Simulation summary

formula	space group	system	method	remark	calculated band gap [eV]	measured
BeO	P42/mnm	-	PBEsol+D3(BJ)	-	7.12	BeO (wurtzite, P63mc): band gap = 10.6 eV
Sc2RuPd	Fm-3m, #225	-	DFT (LDA)	-	0.00	-
BT2	Pmmn, #59	-	GW (G0W0@HSE06)	-	5.97	BaTi2O5 (C2): optical gap = 3.4 eV (roughly, at an unstated temperature, from the optical absorption edge, on a single crystal)
ZnBe4S2Se3	Imm2, #44	-	PBE0-1/3	-	4.61	-
TlInBr2Cl	P1	-	DD-r²SCANH	-	2.59	-
TiRuRhGe	F-43m	on the lattice of MnRuRhGe	WC	-	0.00	-
CrNb2CN2	Immm, #71	+3% isotropic strain within the (010) plane	DFT-PBEsol	-	0.00	-
Ca2AlBiO6	I4/m, #87	with the lattice vectors of Sr2AlBiO6	hybrid DFT (HSE06)	-	2.47	-
CdBe4S2Se3	Imm2, #44	-1.5% axial strain in the [010] direction	DFT (r2SCAN)	-	2.57	-
Sn3Ge3Pb4	R3m, #160	-	revTPSS	-	0.00	-
Cd2HfO4	C2/m, #12	-	DFT-PBEsol	-	1.72	-
Zr3S4Se2	P3m1, #156	-	HISS	-	1.63	-
Mn2OsSi	F-43m, #216	-	hybrid DFT (HSE06)	not the ground state	0.00	-
NiSiGe	F-43m, #216	with the lattice vectors of NiAlGe	DFT-PBEsol	-	0.00	-
Cd2Ni3Si	R-3m	on the lattice of Mg2Ni3Si	DFT (LDA)	-	0.00	-
Mg3Pd4Al2	P-3m1, #164	-	DFT (r2SCAN)	-	0.00	-
Cd2GaAl2	P2/m, #10	-	hybrid DFT (HSE06)	-	0.00	-
Pt2Ni2AgIrAl6	I4mm, #107	-	HISS+SOC	-	0.00	-
Pb5CdS5Se	P3m1, #156	ε = +2% along [0001], all other strain components zero	HISS+SOC	-	0.80	-
CsKLi2Te2	P4mm, #99	-	hybrid DFT (HSE06)	-	2.90	-
MgPb2Se3	P-3m1, #164	+2.4% isotropic strain within the (0001) plane	B3LYP	-	1.44	-
LaLuS3	Cmcm, #63	-	DD-RSH-CAM	-	1.85	-
LiGaSeS	I212121, #24	-	HISS+SOC	-	4.19	-
Ge5C	P21, #4	ε = +4.5% along [010], all other strain components zero	hybrid DFT (HSE06)	doubtful: it relaxed to a cell whose proportions differ from the given one's by over 8%	0.00	-
SnTe	Pnma	-	MGGAC	-	0.56	SnTe (rock salt, Fm-3m): band gap = 0.18 eV
WPt3Zn2	P4/mmm, #123	-	HSEsol	-	0.00	-
FeIn2	Fmmm, #69	with the lattice vectors of FeSn2	hybrid DFT (HSE06)	-	0.00	-
Au3In	Pmm2, #25	-	DFT-PBEsol	-	0.00	-
Sn5S2Se3	I4/mmm, #139	with the lattice vectors of Pb5S2Se3	hybrid DFT (HSE06)	doubtful: the cells may differ in a second way, such as a distortion that only some of them made, so their differences needn't come from the stated change	0.28	-
Ga7P3Bi3Sb	R3m, #160	-	DFT-PBEsol	-	0.00	-
TaAlSi	P3212, #153	-	HISS	-	0.00	-
Ti5Ir	P4/mmm	-	DFT-PBEsol	-	0.00	-